When Zr2VRu3Si3 (space group Amm2) is calculated with revTPSS, the magnetic moment is 0.15 μB/atom. When Ni3Ta (space group I4/mmm) (at the lattice parameters of Ni3Fe) is calculated with PW91, the magnetic moment is 0.00 μB/atom. When Co3InGaO6 (space group Cm) is calculated with PBE+U, the magnetic moment is 0.00 μB/atom. We ran DFT (r2SCAN) on HfNb2VO8 (space group Cmmm) (uniaxially strained by +0.8% along [001]) and found that its magnetic moment is 0.25 μB/atom. When a freestanding sheet of CrSe2 (uniaxial strain ε_yy = +4%, y in-plane and ⊥ shortest lattice vector) is calculated with DFT (PBE), the magnetic moment is 0.72 μB/atom. We ran MS2 on VWS2Se2 (space group P3m1) and found that its magnetic moment is 0.16 μB/atom. When unstrained LaCrGe3 (hexagonal, P63/mmc) is measured, the saturation moment per atom is 0.24 μB (magnetization). When LaCrGe3 (space group P63/mmc) (biaxial ε_∥ = -1.5%, (11-20) plane) is calculated with DFT (r2SCAN), the magnetic moment is 0.33 μB/atom. When beta-CrPO4 (space group Cmcm) (+1.5% biaxial strain in the (001) plane) is calculated with DFT (PBEsol) (remark: not the ground state), the magnetic moment is 0.50 μB/atom. When VSi5C6 (space group P3m1) (FM) is calculated with DFT (PBE), the magnetic moment is 0.05 μB/atom. When MoCo2Al (space group Fm-3m) (uniaxially strained by -1.5% along [001]) is calculated with DFT-LDA, the magnetic moment is 0.42 μB/atom. We ran DFT (PBEsol) on Ti2VPt (space group Fm-3m) and found that its magnetic moment is 0.21 μB/atom. When a freestanding sheet of VNbS4 (uniaxial strain of +1% parallel to the shortest primitive vector) is calculated with DFT-LDA, the magnetic moment is 0.00 μB/atom. When CaMnO2 (space group C2/m) (biaxial ε_∥ = -0.8%, (001) plane) is calculated with DFT (PBE), the magnetic moment is 0.00 μB/atom. When AgCoO2 (space group P4/mmm) is calculated with SCAN (remark: not the ground state), the magnetic moment is 0.78 μB/atom. When Li2CdMn3O8 (space group R-3m) (+1.5% biaxial strain in the (11-20) plane) is calculated with DFT (PBE), the magnetic moment is 0.64 μB/atom. When B2 MnPd (uniaxially strained by -2% along [001]) is calculated with DFT (PBEsol), the magnetic moment is 0.00 μB/atom.